DFT results

At the vdW-DF level, BaLaPd2Sb2 (P-3m1) shows a volume per atom of 30 A^3/atom.
At the SOGGA11 level, manganese rhenium gallium silicide (Mn3ReGa4Si4) (#107) shows a calculated band-gap energy of 0.2 eV.
As measured, CaSnO3 (Pm-3m) has a volume of 10.97 Å³/atom (diffraction). At the r2SCAN level, calcium tin oxide (CaSnO3) (#74) shows a volume per atom of 13 A^3/atom.
According to HSE06, intermetallic RhNiCu (#156) has a ΔH_f of -0.1 eV per atom.
At the TPSS level, Al4AsSb3 (#25) (remark: doubtful) shows a hole effective mass (harmonic mean over directions) of 0.205 m_0.
According to HSE06+BSE, scandium aluminum nitride (ScAlN2) (#166) (at p = 12 GPa) has a refractive index n at 589 nm with electron-hole interaction of 2.834.
According to HSE06, copper lutetium selenide (CuLuSe2) (#156) (constrained to the CuGaSe2 lattice) has a frequency of the lowest Γ-point optical mode (negative values denote imaginary frequencies) of 46.36 1/cm.
At the HSE06 level, hafnium tin lead arsenide (Hf4SnPbAs6) (#121) shows a calculated band-gap energy of 0.0 eV.
At the PBEsol level, ScNbCo4 (F-43m) shows a volume per atom of 12 A^3/atom.
At the PBEsol+SOC level, tin silicide (SnSi3) (#115) shows a volume per atom of 23 A^3/atom.
When CaHfO3 (Pnma) is measured, the formation enthalpy is -425.1 kcal/mol, or -3.687 eV/atom (298 K). According to SevenNet-0+D3(BJ) (machine-learned potential), calcium hafnium oxide (CaHfO3) (#161) has a ΔH_f of -3.5 eV per atom.
At the PET-MAD-S 1.6+D3(BJ) (machine-learned potential) level, 2H-SnS2 shows a volume per atom of 23 A^3/atom.